Formula  Symmetry  Theory  Remark  Result  measured
orthorhombic CaBi<sub>2</sub>  No. 63  BEEF-vdW  -  formation energy -0.5 eV per atom  -
tetragonal Na<sub>2</sub>Ti<sub>2</sub>Sb<sub>2</sub>O  No. 139  PBEsol  -  spin moment of titanium 0.18 Bohr magnetons  -
tetragonal MnNi  No. 123  optB88-vdW  -  average volume per atom 12 A^3/atom  volume = 11.89 Å³/atom (diffraction)
scheelite strontium tungstate  -  revTPSS  -  cell length a 5.446 Å; unit-cell parameter c 11.946 Å  a = 5.417, c = 11.951 Å (scheelite)
BN  F-43m  vdW-DF-cx  -  formation energy -1.4 eV per atom  formation enthalpy = -266.8 kJ/mol (cubic (c-BN), 298 K, fluorine combustion calorimetry)
211 MAX phase Ta<sub>2</sub>AlC  -  rVV10  without LO-TO splitting  highest-frequency Γ mode without LO–TO splitting 641 1/cm  -
Na3Si17  Fd-3m  rev-vdW-DF2  -  formation energy 0.0 eV per atom  -
orthorhombic lead chloride  -  LDA  -  cell length a 7.403 Å; lattice parameter b 4.412 Å; unit-cell parameter c 8.898 Å  a = 7.608, b = 4.525, c = 9.03 Å (on the paper's own axes)
rutile magnesium fluoride  No. 136  HSE06  of the electrons alone, at long wavelengths  refractive index n 1.38; birefringence 0.0121  refractive index = 1.37 (at 2300 nm), size of the birefringence = 0.012 (single crystal, at 589.3 nm)
orthorhombic SrSn<sub>2</sub>Se<sub>4</sub>  No. 43  LAK  it relaxed far from the starting structure  cell length a 21.845 Å; lattice parameter b 21.357 Å; unit-cell parameter c 15.865 Å  a = 21.892, b = 21.893, c = 13.547 Å (293 K, diffraction, on the paper's own axes)
orthorhombic zinc monoarsenide  -  PBE  -  cell length a 5.754 Å; lattice parameter b 7.323 Å; unit-cell parameter c 7.643 Å  a = 5.677, b = 7.28, c = 7.559 Å (X-ray diffraction, on the paper's own axes)
zinc-blende cadmium telluride  -  PBE0  -  bulk modulus B<sub>0</sub> 39 GPa  bulk modulus = 42 GPa (cubic ZnS type, mean cation polyhedral modulus, equals crystal's by symmetry)
Cs2HfF6  P-3m1  B3LYP  -  average volume per atom 21 A^3/atom  volume = 19.65 Å³/atom (diffraction)
B3 beryllium selenide  -  HSE06+D3  -  theoretical smallest valence-to-conduction band separation at the same k-point 5.76 eV  smallest direct gap = 5.5 eV (zincblende, direct gap at zone centre)
orthorhombic Ba<sub>2</sub>BiInSe<sub>5</sub>  No. 36  revPBE+D3  -  cell length a 4.304 Å; lattice parameter b 18.894 Å; unit-cell parameter c 13.112 Å  a = 4.328, b = 19.117, c = 13.181 Å (293 K, diffraction, on the paper's own axes)
inverse spinel magnesium indium sulfide  No. 74  SCAN  in the model cell's axes, which needn't be the real crystal's  C<sub>11</sub> 133 GPa; C<sub>12</sub> 38.9 GPa; C<sub>13</sub> 66.1 GPa; C<sub>33</sub> 101 GPa; C<sub>44</sub> 43.3 GPa; C<sub>66</sub> 17.8 GPa  -
Ti2InC  P63/mmc  LAK  -  cell length a 3.159 Å; unit-cell parameter c 14.327 Å  a = 3.13, c = 14.06 Å (MAX phase)
crednerite (CuMnO<sub>2</sub>)  -  PBE0  -  theoretical smallest valence-to-conduction band separation at the same k-point 3.35 eV  -
monoclinic Mg<sub>7</sub>Si<sub>4</sub>O<sub>14</sub>(OH)<sub>2</sub>  No. 5  HSEsol  -  theoretical band-gap energy 6.5 eV  -
orthorhombic manganese metagermanate  No. 61  r2SCAN  -  average volume per atom 12 A^3/atom  volume = 12.07 Å³/atom (diffraction)
trigonal Sr<sub>5</sub>Nb<sub>4</sub>O<sub>15</sub>  No. 165  PBEsol  -  average volume per atom 13 A^3/atom  volume = 13.30 Å³/atom (293 K, diffraction)
CoP3  Im-3  optB88-vdW  -  formation energy -0.5 eV per atom  formation enthalpy = -204.7 kJ/mol (298 K, relative to white phosphorus)
CaZnOS  P63mc  vdW-DF3-opt2  -  cell length a 3.741 Å; unit-cell parameter c 11.326 Å  a = 3.757 Å (hexagonal)
W  Im-3m  r2SCAN+D3  -  bulk modulus B<sub>0</sub> 329 GPa  bulk modulus = 299 GPa (single crystal, from elastic constants)